First-principles data

compound; symmetry; system; measured; method; result
MoS3Se3W2; -; sheet; -; DFT (PBE); "a-axis lattice constant 3.255 Å; unit cell dimension b 16.88 Å; thickness between the outermost atoms 3.438 Å"
intermetallic Mo3Ru5; No. 25; W on the Mo site (next to 4 Mo and 8 Ru), 1-in-12 substitution, +3% biaxial epitaxial strain on (001), i.e. {10-10} referred to the hexagonal parent cell; -; DFT (PBE); "a-axis lattice constant 2.857 Å; unit cell dimension b 9.055 Å; cell length c 4.642 Å; average distance from the dopant site to its 12 nearest neighbors 2.801 Å; ΔV/V (per-atom volumes) -0.030 %"
Al3PSb2; No. 8; As on the P site, 1 of 5 replaced; -; DFT (PBEsol); "a-axis lattice constant 7.267 Å; unit cell dimension b 12.62 Å; cell length c 4.199 Å; average distance from the dopant site to its 4 nearest neighbors 2.486 Å; ΔV/V (per-atom volumes) 0.785 %"
sodium carbide (NaC); No. 142; Sr on the Na site, Sr doping level: 6.25%; -; DFT (PBEsol); "a-axis lattice constant 6.729 Å; cell length c 12.67 Å; average distance from the dopant site to its 6 nearest neighbors 2.698 Å; ΔV/V (per-atom volumes) 1.675 %"
epsilon-In2S3; -; -; a = 6.561, c = 17.57 Å (diffraction); DFT (LDA); "a-axis lattice constant 6.527 Å; cell length c 17.47 Å"
titanium niobium silicide (TiNbSi2); No. 71; As on the Si site, +0.5% biaxial strain in the (001) plane (indexed on the ordered cell), 25% As doping; -; DFT (PBEsol); "a-axis lattice constant 3.554 Å; unit cell dimension b 4.497 Å; cell length c 7.480 Å; average distance from the dopant site to its 12 nearest neighbors 2.798 Å; ΔV/V (per-atom volumes) 0.177 %"
CHf2Sn MAX phase; -; -; a = 3.32, c = 14.388 Å; DFT (PBEsol); "a-axis lattice constant 3.300 Å; cell length c 14.36 Å"
TlSe-type InTe2Tl; -; -; a = 8.494 Å; DFT (r2SCAN); "a-axis lattice constant 8.661 Å; cell length c 7.281 Å"
lithium silver fluoride (Li4AgF5); No. 12; -; -; DFT (PBEsol); "a-axis lattice constant 9.564 Å; unit cell dimension b 2.834 Å; cell length c 8.023 Å"
AgGeLa3S7; No. 173; -; a = 10.423 Å (hexagonal); DFT (PBE); "a-axis lattice constant 10.50 Å; cell length c 5.898 Å"
C2Ge3Si5; No. 8; In on the Si site (site 2 of 5), 1 of 15 replaced; -; DFT (PBE); "a-axis lattice constant 6.263 Å; unit cell dimension b 3.618 Å; cell length c 15.44 Å; average distance from the dopant site to its 4 nearest neighbors 2.495 Å; ΔV/V (per-atom volumes) 1.324 %"
scandium indium nitride (ScInN2); No. 166; Zr on the Sc site, 14.3% zirconium-substituted, +1.2% equibiaxial strain in (0001) ∥ cubic {111}; -; DFT (PBEsol); "a-axis lattice constant 3.291 Å; cell length c 15.59 Å; average distance from the dopant site to its 6 nearest neighbors 2.247 Å; ΔV/V (per-atom volumes) 0.807 %"
Ag2CO3; P21/m; -; a = 4.852, b = 9.553, c = 3.255 Å (diffraction structure refinement, on the paper's own axes), density = 6.1 g/cm³; DFT (r2SCAN); "a-axis lattice constant 3.174 Å; unit cell dimension b 9.659 Å; cell length c 4.907 Å; calculated density 6.101 g cm⁻³; average nearest-neighbor distance 1.599 Å; angle between the a and c axes of the conventional cell 93.63 degrees"
iron cobalt sulfide (FeCo3S8); No. 148; Se on the S site (next to 3 Co and 1 S), 1 of 16 replaced; -; DFT (PBE); "a-axis lattice constant 7.777 Å; cell length c 9.542 Å; average distance from the dopant site to its 4 nearest neighbors 2.332 Å; ΔV/V (per-atom volumes) 1.303 %"
Ga5AlN6; R3; Zn substituting for Ga (site 3 of 3), 1 in 10; -; DFT (PBE); "a-axis lattice constant 5.554 Å; cell length c 15.67 Å; average distance from the dopant site to its 4 nearest neighbors 2.037 Å; ΔV/V (per-atom volumes) 0.497 %"
ScAl3O6; Cm; -; -; DFT (PBE); "a-axis lattice constant 10.93 Å; unit cell dimension b 2.962 Å; cell length c 6.390 Å"
TaMoSe4; P-6m2; Bi substituting for Se (next to 3 Ta), 1 in 16; -; r2SCAN+D3(BJ); "a-axis lattice constant 3.343 Å; cell length c 13.34 Å; average distance from the dopant site to its 3 nearest neighbors 3.001 Å; ΔV/V (per-atom volumes) 0.915 %"
β-cristobalite SiO2; I-42d; Al substituting for Si, under +1% of biaxial strain in the (001) plane, 1 in 8; -; DFT (PBE); "a-axis lattice constant 5.092 Å; cell length c 7.569 Å; average distance from the dopant site to its 4 nearest neighbors 1.740 Å; ΔV/V (per-atom volumes) 3.179 %"
BaPbSSe; No. 160; -; -; DFT (PBE); "a-axis lattice constant 4.493 Å; cell length c 21.87 Å"
magnesium zinc oxide (MgZnO2); No. 156; Fe on the Zn site (site 3 of 3), 1 of 9 replaced; -; DFT (PBEsol); "a-axis lattice constant 3.232 Å; cell length c 15.79 Å; average distance from the dopant site to its 4 nearest neighbors 1.961 Å; ΔV/V (per-atom volumes) 0.250 %"
lanthanum yttrium oxide (La3YO6); No. 6; F on the O site (site 1 of 6), F doping level: 8.33%; -; DFT (PBEsol); "a-axis lattice constant 5.964 Å; unit cell dimension b 3.898 Å; cell length c 6.634 Å; average distance from the dopant site to its 4 nearest neighbors 2.427 Å; ΔV/V (per-atom volumes) 0.830 %"
filled skutterudite Fe4LaP12; -; As on the P site, 1 of 24 replaced; -; DFT (PBE); "a-axis lattice constant 7.850 Å; average distance from the dopant site to its 4 nearest neighbors 2.370 Å; ΔV/V (per-atom volumes) 0.879 %"
InGa2P3; P3m1; Zn substituting for Ga (site 1 of 2), 1 in 8; -; DFT (r2SCAN); "a-axis lattice constant 3.942 Å; cell length c 9.770 Å; average distance from the dopant site to its 4 nearest neighbors 2.378 Å; ΔV/V (per-atom volumes) -0.379 %"
CsCl-type RuSc; -; -; a = 3.203 Å (CsCl type); DFT (PBEsol); a-axis lattice constant 3.169 Å